1. ruthenium monoboride (space group P63/mmc): HSEsol calculated band gap 0.00 eV
2. ZrSHCl (space group R3m), -2.4% uniaxial strain along [1-100]: DD-r2SCANH calculated band gap 3.23 eV
3. platinum(II) bromide (space group P21/c): LC-ωPBE calculated band gap 7.97 eV
4. ordered AgGaS0.5Se1.5 (space group C2): HSE06 calculated band gap 1.65 eV
5. CdMgO3Zn (space group P63mc): HSE06 calculated band gap 2.10 eV
6. IrNb (space group P4/mmm): HSE06 calculated band gap 0.00 eV; vs expt.: IrNb (phase not stated): band gap 0 eV (a metal, no gap)
7. ordered Cs1.5Rb0.5AuP (space group Pm): DSH calculated band gap 1.87 eV
8. rock-salt hafnium nitride, [111] axis strained uniaxially by +2.4%: LDA (VWN) calculated band gap 0.00 eV; vs expt.: unstrained HfN (Fm-3m): band gap 0 eV (a metal, no gap)
9. ordered K1.5Rb0.5GeAs2 (space group Cm), +2% strain along [100], no Poisson relaxation: HSE06 calculated band gap 1.59 eV
10. AuPd4Sn (space group C2/m), [001] axis strained uniaxially by -0.75%: r²SCAN calculated band gap 0.00 eV
11. LiAgIn2Te4 (space group I-4): PBE0 calculated band gap 2.22 eV
12. Fr2MnI2Cl4 (space group I4/mmm), -1% biaxial strain in the (001) plane: HSE06 calculated band gap 0.53 eV
13. AlMg2Y3 (space group P4/mmm), in the unit cell of Y3Ag2Al: SCAN calculated band gap 0.00 eV
14. magnesium niobate (space group Amm2), in the unit cell of MgV2O6: HISS calculated band gap 5.71 eV; vs expt.: unstrained MgNb2O6 (Pbcn): optical gap 4.2 eV (single crystal, 15 K, optical absorption edge)
15. F6PbPd (space group R-3), (0001)-plane biaxial strain: +2%: PBEsol calculated band gap 1.62 eV
16. InLaSe2 (space group Pmn21): HSE06 calculated band gap 1.67 eV
17. Ag2GeLaSi (space group I4mm): vdW-DF3-opt2 calculated band gap 0.00 eV
18. Hf2WSb (space group P4/mmm): HSE06 calculated band gap 0.00 eV
19. Ba2AlBiO6 (space group Fm-3m): r2SCAN0 calculated band gap 2.53 eV
20. AgAlF6Tl2 (space group Fm-3m): HSE06 calculated band gap 5.02 eV
21. sodium nitrite (space group Amm2): HSEsol calculated band gap 3.21 eV; vs expt.: NaNO2 (Imm2): optical gap 3.14 eV (single crystal, 298 K, approximate, optical absorption edge)
22. ordered YSc0.5In0.5N2 (space group R3m): HSE06 calculated band gap 1.82 eV
23. V5Ni (space group P2/m), +1.5% biaxial strain in the (001) plane, other dimensions held: BEEF-vdW calculated band gap 0.00 eV
24. Cs2H4Mg (space group I4/mmm), [100] axis strained uniaxially by +1.6%: r²SCAN calculated band gap 3.50 eV
25. CdSnP2 (space group I-42d), on the lattice of ZnSnP2: HSE03 calculated band gap 1.66 eV; vs expt.: CdSnP2 (chalcopyrite, I-42d): band gap 1.16 eV (300 K, direct, undoped)
26. TiTaAl2 (space group P2/m): OFR2 calculated band gap 0.00 eV
27. MoNb3Ti4 (space group P4/mmm): r2SCAN+SOC calculated band gap 0.00 eV
28. ordered W0.25Mo0.75Se2 (space group P-6m2), [11-20] axis strained uniaxially by -0.75%: AK13 calculated band gap 1.16 eV
29. NaLiSO4 (space group I-4), on the lattice of NaLiSeO4: SCAN0 calculated band gap 8.20 eV
30. NiCuZnAl (space group P4mm): SCAN calculated band gap 0.00 eV
31. orthorhombic zinc germanium nitride, +2% strain along [100], no Poisson relaxation: PBEsol calculated band gap 1.73 eV; vs expt.: unstrained ZnGeN2 (Pna21): band gap 3.4 eV (direct)
32. Au3Li (space group Fmmm): PBEsol (remark: doubtful: it relaxed to a cell whose proportions differ from the given one's by over 8%) calculated band gap 0.00 eV